DFT results

calcium zinc antimonide (CaZn2Sb2) [No. 164] was studied in DFT (r2SCAN), where its mean atomic volume equals 25.6 Å^3/atom. As measured, it has a volume of 25.50 Å³/atom (diffraction).
RbO3Cl [R3m] was studied in PBE+D3, where its mean atomic volume equals 17.2 Å^3/atom. In the lab, it shows a volume of 17.51 Å³/atom (diffraction).